Simulation summary

| crystal | space group | case | functional | remark | highest zone-center phonon [cm-1] | observed |
|---|---|---|---|---|---|---|
| Al3PAs2 | P3m1 | - | GFN1-xTB (tight binding) | without LO-TO splitting | 408 | - |
| Cs2TeCl3Br3 | R3m, no. 160 | - | DFT-PBEsol | without LO-TO splitting | 254 | - |
| MgCdZn2S4 | P3m1, no. 156 | - | MACE-MPA-0 (machine-learned potential) | without LO-TO splitting | 345 | - |
| rutile SnO2 | P42/mnm, no. 136 | - | DFT-PBE | without LO-TO splitting | 722 | highest zone-centre phonon = 779.2 cm⁻¹ (rutile, powder, Raman) |
| L10 NiFe | - | external pressure of 6 GPa | DFT-PBEsol | without LO-TO splitting | 316 | - |
| HfSSe | P2/m, no. 10 | - | MACE-MPA-0+D3(BJ) (machine-learned potential) | without LO-TO splitting | 307 | - |
| zircon LuVO4 | - | uniaxially strained by +4.5% along [001], zero transverse strain | DFT-r2SCAN | without LO-TO splitting | 889 | unstrained LuVO4 (I41/amd): highest zone-centre phonon = 901 cm⁻¹ (Raman) |
| InOBr | Pmmn, no. 59 | under uniaxial strain of +1.5% in the [010] direction | PBE+D3(BJ) | without LO-TO splitting | 576 | - |
| SnZrO3 | Pm-3m | at 5 GPa | DFT-PBEsol | without LO-TO splitting | 598 | - |
| HfZrN2 | P4/mmm, no. 123 | +0.8% (001) biaxial strain | DFT-PBE | without LO-TO splitting | 498 | - |
| TaNb2C3 | Immm, no. 71 | +2% (001) biaxial strain | DFT (LDA) | without LO-TO splitting | 648 | - |
| TlBiSe2 | R-3m, no. 166 | in the unit cell of TlBiS2 | DFT-PBEsol | without LO-TO splitting | 156 | - |
| CoFe | Pm-3m, no. 221 | - | DFT-PBEsol | without LO-TO splitting | 250 | - |
| Hf3Zr2Se10 | P-3m1 | +0.5% biaxial strain in the (0001) plane | MACE-MPA-0+D3(BJ) (machine-learned potential) | without LO-TO splitting | 229 | - |
| Mg3Al4 | C2/m, no. 12 | - | DFT (LDA) | without LO-TO splitting | 295 | - |
| K4ScTaCl12 | R-3m, no. 166 | - | PET-MAD-S 1.6 (machine-learned potential) | without LO-TO splitting | 373 | - |
| Mg2Br3I | P3m1, no. 156 | under uniaxial strain of -1.5% in the [11-20] direction | PBE+D3(BJ) | without LO-TO splitting | 327 | - |
| BaSrTiSnO6 | Pmm2, no. 25 | - | MACE-MPA-0 (machine-learned potential) | without LO-TO splitting | 710 | - |
| NaLiTe2 | P63/mmc | at 1.5 GPa | DFT-PBEsol | without LO-TO splitting | 211 | - |
| CuO | Fm-3m | at 12 GPa | DFT-PBEsol | without LO-TO splitting | 425 | CuO (monoclinic (tenorite), C2/c) at ambient pressure: highest zone-centre phonon = 625 cm⁻¹ (powder, 300 K, Raman spectroscopy) |
| IrAuGe2 | Pmn21, no. 31 | - | PET-OMat-S (machine-learned potential) | without LO-TO splitting | 230 | - |
| MgPb | Pmma, no. 51 | - | DFT-r2SCAN | without LO-TO splitting | 162 | - |
| YCuOS | P-6m2 | - | SevenNet-l3i5 (machine-learned potential) | without LO-TO splitting | 373 | - |
| Sn2SSe | Pmm2, no. 25 | uniaxially strained by -1.5% along [010], zero transverse strain | PET-OMat-S (machine-learned potential) | without LO-TO splitting | 133 | - |